Simulation summary

[r²SCAN+D3(BJ)] YIrAgAl₅ (C2/m, no. 12): D(E) averaged from about 0.4 eV below to about 0.4 eV above E_F = 0.308 states/eV per atom
[PBEsol+D3(BJ)] Cu2CdGeS3Se (Cm) (remark: doubtful: the gap is so narrow that the bands may be inverted): harmonic mean of the directional hole effective masses = 0.242 m0
[r2SCAN] GaNbO₄ (C2/m, no. 12), +3% biaxial strain parallel to (001): unit cell dimension a = 12.89 Å, b lattice parameter = 3.910 Å, c = 6.521 Å, theoretical density = 4.827 g/cc, average nearest-neighbor distance = 1.900 Å, minimum first-shell distance around Nb = 1.799 Å [measured: GaNbO4 (C2/m): a = 12.66, b = 3.792, c = 6.615 Å (diffraction, on the paper's own axes)]
[B1WC] C₆H₁₄Cl₄CoP₂ (P2₁/c, no. 14): maximum site-projected spin moment = 2.559 μ_B
[HSE06] RhMnNi₂Se₈ (C2/m, no. 12) (remark: not the ground state): D(E) averaged from about 0.4 eV below to about 0.4 eV above E_F = 0.251 states/eV per atom, electron spin polarization in an energy window around E_F = 38.80 %, maximum site-projected spin moment = 3.673 μ_B
[PBEsol] YScZnIn (P4/nmm): computed VBM–CBM gap = 0.00 eV
[rev-vdW-DF2] AsSeCl (P2₁/m, no. 11): harmonic mean of the directional hole effective masses = 1.478 m0, VRH shear modulus G = 13.69 GPa, VRH-averaged elastic modulus E = 34.82 GPa, median energy of optical excitations = 3.735 eV, Hill-averaged Poisson ratio = 0.272
[WC] Nb3Ta5 (P4/mmm): D(E) averaged from about 0.2 eV below to about 0.2 eV above E_F = 1.402 states/eV per atom